Calculated properties

trigonal Ti3S4Se2 in P3m1 was studied in r2SCAN+D3(BJ), where its density of states within about 0.4 eV of the Fermi level equals 0.226 states/eV per atom.

orthorhombic NaHS in Pmc2_1 was studied in G0W0+BSE, where its reflectance at 589 nm equals 6.855 % and its refractive index at 589 nm equals 1.709.

Within PBEsol, Al substituting for Co in CoAu2AgIn in P3m1 (1 in 6) is found to have a density of states within about 0.4 eV of the Fermi level of 0.732 states/eV per atom, a spin polarisation near the Fermi level of -48.74 % and a largest spin moment on one atom of 1.332 μB.

Within DD-RSH-CAM, Mg substituting for Ag in CsAgTeS3 in P21/c (1 in 4) is found to have a calculated gap between filled and empty levels of 0.000 eV and a largest spin moment on one atom of 0.149 μB.

Within HSE12s, a neutral Cu vacancy defect (Vac_Cu) (site 4 of 4) in monoclinic MgY3Cu8 in Cm (36-atom cell) is found to have a density of states within about 0.4 eV of the Fermi level of 0.495 states/eV per atom.

tetragonal SrIrCoB2(100) in I-4m2 (7.5 Å film) was studied in HSE06 (remark: doubtful: it includes the strain energy of another functional's geometry), where its surface energy equals 2.06 J/m2.

tetragonal TiNbPdZn in P4mm was studied in PET-OMAD-S (machine-learned potential), where its bulk modulus equals 151 GPa.

Within PBEsol, ThPo2Br2 in C2/m is found to have a calculated band gap of 0.00 eV.

monoclinic TaV5C4 in C2/m was studied in MACE-MPA-0 (machine-learned potential), where its lowest optical phonon at the zone centre (negative if imaginary) equals 35.71 cm⁻¹.

tetragonal Ca2PtAu(110) in P4/mmm (12.4 Å film) was studied in LDA, where its calculated band gap equals 0.00 eV.

Within MACE-MPA-0+D3(BJ) (machine-learned potential), wolframite-type ScNbO4(110) in P2/c (7.3 Å film) is found to have a surface energy of 1.53 J/m2.

Within r2SCAN, a Cd dopant on a Ti site (Cd_Ti) (site 2 of 2) in rhombohedral La4Ti3O12 in R-3 (1 in 6) is found to have a calculated widest gap near the Fermi level of 2.242 eV and a calculated gap between filled and empty levels of 0.279 eV. Measurements on La4Ti3O12 (R-3) find an optical gap of 3.9 eV (at an unstated temperature, from a diffuse-reflectance Tauc plot, on a powder).